With r2SCAN, we obtain for TaY$_{5}$CeN$_{8}$ (Immm) a ρ of 6.47 g/cc and an atomization energy per atom of 6.46 eV atom⁻¹. Calculations on Ni3Cd2Sn (P6/mmm) with r2SCAN yield a modulus of rigidity of 55 GPa and a Young modulus of 142 GPa. With r2SCAN, we obtain for a neutral V$_\text{Sc}$ center in Sc$_{2}$PbS$_{4}$ (Pnma) a vacancy-induced Δμ$_{tot}$ of 0.00 μ_B. Calculations on the (011) surface of BaSb$_{2}$Te$_{4}$ (Pnma) with r²SCAN+rVV10 yield an E$_{surf}$ of 0.4 J m⁻². Calculations on Cs2LiAlAs2 (P-4m2) with r²SCAN+rVV10 yield an average volume per atom of 28 Å^3/atom. With r²SCAN+rVV10, we obtain for TlNb$_{8}$Hf$_{4}$Si$_{12}$Sb$_{8}$Te$_{4}$ (I4/mmm) a computed VBM–CBM gap of 0.0 eV. With HSE06+D3, we obtain for B$_{3}$P$_{2}$N (Cmc2$_{1}$) a computed VBM–CBM gap of 2.5 eV. With r²SCAN+rVV10, we obtain for ternary skutterudite Rh$_{2}$Ge$_{3}$Se$_{3}$ a computed VBM–CBM gap of 0.7 eV. With HSE06, we obtain for Bi3Sb2Br2F13 (Cc) a computed VBM–CBM gap of 4.8 eV. Calculations on WLa$_{6}$O$_{12}$ (R$\bar{3}$) with r2SCAN yield an E$_{form}$ of -3.5 eV atom⁻¹. Experimentally, WLa6O12 (phase not stated) has a formation enthalpy of -6412 kJ/mol. Calculations on HgTe$_{2}$O$_{5}$ (Pbcn) with r2SCAN yield a computed VBM–CBM gap of 2.3 eV. Calculations on Tl$_{5}$Au$_{11}$NiGeAs$_{4}$P$_{8}$ (Pm) with LDA yield an average volume per atom of 20 Å^3/atom. Calculations on AlGa$_{3}$SbAs$_{3}$ (Pmm2) with HSE06 yield an E$_{form}$ of -0.4 eV atom⁻¹. With r²SCAN+rVV10, we obtain for PdNiLaBa (Pmmn) a ρ of 6.89 g/cc, an atomization energy per atom of 4.32 eV atom⁻¹ and an electronic density of states at the Fermi level N(E$_{F}$) of 0.748 per eV per atom. Calculations on Al$_{2}$O$_{3}$ (R$\bar{3}$m) with r²SCAN+rVV10 yield an average volume per atom of 10 Å^3/atom. When Al2O3 (R-3c) is measured, the volume is 8.53 Å³/atom (diffraction). With r2SCAN, we obtain for NbBe2C2 (P-3m1) an average volume per atom of 9 Å^3/atom. With r2SCAN, we obtain for Ag$_{24}$Pd$_{11}$Te (Cm) an average volume per atom of 17 Å^3/atom. With r2SCAN, we obtain for Hf$_{2}$Sc$_{3}$RbN$_{6}$ (P$\bar{3}$m1) a ρ of 7.11 g/cc, an energy relative to the most stable decomposition products of 3 meV per atom and an atomization energy per atom of 6.39 eV atom⁻¹. With r²SCAN+U, we obtain for FeB7As8O32 (I-4) a computed energy gap including spin-orbit interaction of 3.55 eV. Calculations on the (100) surface of SnGe$_{2}$O$_{6}$ (P4$_{2}$/mnm) with r2SCAN yield an E$_{surf}$ of 1.2 J m⁻². Calculations on the (123) surface of Mo3NiPt2 (Pmmn) (no spin) with r2SCAN yield an E$_{surf}$ of 2.7 J m⁻². Calculations on Sr$_{2}$Si$_{5}$N$_{8}$ (Pnma) with an estimate of Ce³⁺'s light (PBEsol ΔSCF and a learned potential's force constants, scaled to measurement) yield an estimated E$_{em}$ (Ce³⁺, 5d→4f) of 2.60 eV. Calculations on the (10$\bar{1}$1) surface of Cu$_{2}$SiSe$_{3}$ (P3$_{1}$) with r2SCAN (remark: may be polar) yield an E$_{surf}$ of 0.4 J m⁻². With learned potential, on a structure that it relaxed and DFT didn't, we obtain for the (101) surface of Pt$_{2}$Nb (Immm) an adsorption energy of CO predicted by a machine-learned interatomic potential on its own optimized structure, with no DFT optimization of -1.32 eV.